Calculated properties

Formula, Space group, System, Method, Remark, Result, lab value
Ga4AlN3P2, R3m, -, MACE-MPA-0 (machine-learned potential), -, elastic constant C44 49.46 GPa, -
Ru(0001), -, d_slab = 6.4 Å, DFT (r2SCAN), -, work function 4.96 eV, "work function 5.52 eV (single crystal, (0001) face, photoemission)"
SnGeSe2, Pmc21, -, DFT-PBE, -, calculated band gap 0.60 eV, -
TiNiGa(10-10), P-62m, d_slab = 17.4 Å, PW91, -, work function 3.90 eV, -
ZrTi5N6(010), C2/m, d_slab = 4.6 Å, r²SCAN+rVV10, -, density of states within about 0.2 eV of the Fermi level 0.456 states/eV per atom, -
ZrTiSi4, F222, "W_{Ti}, x_W = 16.7%", optB88-vdW, -, density of states within about 0.4 eV of the Fermi level 0.338 states/eV per atom, -
EuTe, I4/mmm, "Yb substituting for Eu, under -2% of biaxial strain in the (001) plane, 25% Yb", DFT-PBE, doubtful, density of states within about 0.4 eV of the Fermi level 0.735 states/eV per atom; spin polarisation near the Fermi level 81.13 %, -
GaSbP6, R3m, -, DFT (LDA), doubtful: it includes the strain energy of another functional's geometry, formation energy -0.02 eV/atom, -
Sn3GeO8, Cmmm, -, DFT-PBE, -, lattice constant a 6.695 Å; lattice constant b 6.724 Å; lattice constant c 6.328 Å, -
BiSb3STe5, Cm, "atomically thin sheet, number of layers: 1", PBE+D3(BJ), -, mean distance to the nearest neighbour 2.774 Å; height between the outermost atoms 3.906 Å; lattice constant a 4.219 Å; lattice constant b 23.83 Å, -
In2SeS, P3m1, "atomically thin sheet, 2 layers thick", PBE+D3(BJ), -, mean distance to the nearest neighbour 2.599 Å; height between the outermost atoms 13.39 Å; mean spacing of the layers 8.018 Å, -
NiAs-type CrTe, P63/mmc, "I substituting for Te, 8.33% I", DFT-PBEsol, -, lattice constant a 4.058 Å; lattice constant c 6.000 Å; mean distance from the doped site to its 6 nearest neighbours 2.864 Å; change in volume per atom 1.684 %, -
ZnSiO3(100), C2/m, d_slab = 11.8 Å, DFT (LDA), -, surface energy 2.14 J/m2, -
ZrTiNbN3(010), Imm2, d_slab = 6.6 Å, DFT-PBE, -, work function 2.69 eV, -
Al3InAs2Sb2, Fmm2, -, hybrid DFT (HSE06), doubtful: it includes the strain energy of another functional's geometry, energy of mixing from In2AsSb and Al2AsSb in the P-4m2 structure 3.018 meV/atom, -
fcc La, -, -, DFT-PBEsol, -, volume 34.2 Å³/atom, volume 37.13 Å³/atom (diffraction)